We ran DFT (PBEsol) on TaV2 (I4/mmm, no. 139) and found that its intrinsic resistivity at 300 K is 29.1 μΩ·cm.
We ran DFT (PBEsol) on MgLaPtGe2 (I-4m2, no. 119) and found that its bulk modulus B0 is 102 GPa.
We ran r2SCAN meta-GGA on Ti2S3Se (P-3m1) (remark: doubtful: it includes the strain energy of another functional's geometry) and found that its E_f is -1.46 eV/atom.
When Ge2Si5C (Amm2, no. 38) is calculated with DFT-LDA, the density of states N(E) averaged over approximately EF ± 0.4 eV is 0.096 states/eV per atom.
We ran DFT-LDA on Nb2Mo4IrPt (Pm, no. 6) and found that its density of states N(E) averaged over approximately EF ± 0.2 eV is 1.156 states/eV per atom.
In experiments on TaB2 (AlB2-type hexagonal, P6/mmm), the bulk modulus is 336.3 GPa (powder, equation of state from high-pressure X-ray diffraction). We ran PET-OMAD-S (machine-learned potential) on tantalum diboride (R-3m, no. 166) and found that its bulk modulus B0 is 240 GPa.
When unstrained MnO (rock salt, paramagnetic, Fm-3m) is measured, the highest zone-centre phonon is 267.8 cm⁻¹ (single crystal, 300 K, inelastic neutron scattering). When manganous oxide (P63mc, no. 186) (in the CdO lattice) is calculated with HSE06 hybrid DFT (remark: without LO-TO splitting), the ω_max(Γ) is 401 1/cm.
When In3GaAl2N6 (P3m1) is calculated with DFT (PBEsol), the hole effective mass mh* harmonically averaged over directions is 0.367 mₑ, the Hill-averaged shear modulus GH is 72.67 GPa, the isotropic Young's modulus in the Voigt–Reuss–Hill (VRH) scheme is 189.3 GPa, the single-crystal elastic constant C11 is 257.7 GPa and the single-crystal elastic constant C12 is 108.6 GPa.
We ran HSEsol on B33 NiTi (Cmcm) (-1.5% biaxial strain in the (001) plane, other dimensions held) (remark: without LO-TO splitting) and found that its ω_max(Γ) is 287 1/cm.
We ran r²SCAN-L on BeCN2 (I-4m2) (remark: doubtful) and found that its hole effective mass mh* harmonically averaged over directions is 0.793 mₑ.
When ZnCoB (P4/nmm, no. 129) is calculated with DFT (PBEsol), the basal-plane resistivity scaling figure of merit (ρ0λ) is 16.34 10⁻¹⁶ Ω m², the c-axis resistivity–mean free path product is 21.85 10⁻¹⁶ Ω m², the ν_VRH is 0.291, the polycrystalline longitudinal sound velocity is 6.468 km s⁻¹, the polycrystalline shear wave velocity is 3.511 km s⁻¹ and the Debye temperature from elastic wave velocities is 540.4 K.
When Lu2Pd2Si (Immm, no. 71) is calculated with DFT (PBEsol) (remark: doubtful), the density of states N(E) averaged over approximately EF ± 0.2 eV is 0.631 states/eV per atom.
In the lab, unstrained AgCNS (C2/c) shows a highest zone-centre phonon of 2150 cm⁻¹ (powder, Raman). When AgCNS (C2/c) (+4.5% shear strain between [010] and [100]) is calculated with DFT (PBEsol) (remark: without LO-TO splitting), the ω_max(Γ) is 2143 1/cm.
When InGa3AlAs2Sb3 (Cm, no. 8) is calculated with DFT (PBEsol), the lowest optical-branch frequency at the BZ center (negative for an imaginary mode) is 37.02 1/cm.
We ran SCAN on Ti4In3 (P6/mmm) and found that its E_f is -0.14 eV/atom.
We ran r²SCAN+rVV10 on YAlF6 (Fm-3m, no. 225) and found that its me* is 0.62 mₑ.